DFT results

calcium pyrotantalate (Ca2Ta2O7) (No. 14) by HSE06 -> theoretical smallest direct band-gap energy Eg,dir 5.98 eV
Sr4V4O11 (Pm) by HSE06 -> theoretical smallest direct band-gap energy Eg,dir 1.28 eV
Li6Be3B4O12 (No. 2) by HSE06 -> theoretical smallest direct band-gap energy Eg,dir 7.64 eV
AgMg2GaTe4 (I-42m) by r2SCANh -> theoretical smallest direct band-gap energy Eg,dir 2.29 eV, calculated density 4.76 g/cm3, decomposition energy ΔEd (compound minus competing phases) 12 meV per atom
SnHfO4 (No. 13) by HSE06 -> theoretical smallest direct band-gap energy Eg,dir 5.25 eV, theoretical Eg (with SOC) 5.21 eV
CdSbP (No. 33) by HSE06 -> theoretical smallest direct band-gap energy Eg,dir 1.36 eV, theoretical Eg (with SOC) 1.04 eV
InCd2AgSe4 (No. 121) by HSE06 -> theoretical smallest direct band-gap energy Eg,dir 1.18 eV, calculated density 5.54 g/cm3, decomposition energy ΔEd (compound minus competing phases) 1 meV per atom
lithium gallium selenide (LiGaSe2) (No. 122) by r2SCAN+rVV10 -> theoretical smallest direct band-gap energy Eg,dir 2.72 eV [experiment: band gap 3.3 eV (powder, diffuse reflectance)]
CsK2HoP2O8 (No. 164) by HSE06 (remark: 4f levels left out) -> theoretical smallest direct band-gap energy Eg,dir 7.08 eV
MgAl2O4 spinel (Fd-3m) by HSE06 -> theoretical smallest direct band-gap energy Eg,dir 7.27 eV
K3GeTe3 (C2/m) by HSE06 -> theoretical smallest direct band-gap energy Eg,dir 2.07 eV
YNb3O9 (C2/c) by HSE06 -> theoretical smallest direct band-gap energy Eg,dir 5.42 eV
Ba3In2O5Te (P4/mmm) by HSE06 -> theoretical smallest direct band-gap energy Eg,dir 0.69 eV, theoretical Eg (with SOC) 0.40 eV, calculated density 6.51 g/cm3, decomposition energy ΔEd (compound minus competing phases) 1 meV per atom
LuYO3 (P3m1) by HSE06 -> theoretical smallest direct band-gap energy Eg,dir 5.81 eV
Ga2BaSe4 (No. 66) by HSE06 -> theoretical smallest direct band-gap energy Eg,dir 2.95 eV, theoretical Eg (with SOC) 2.70 eV
BiGa2P (No. 122) by HSE06 -> theoretical smallest direct band-gap energy Eg,dir 0.55 eV, theoretical Eg (with SOC) 0.26 eV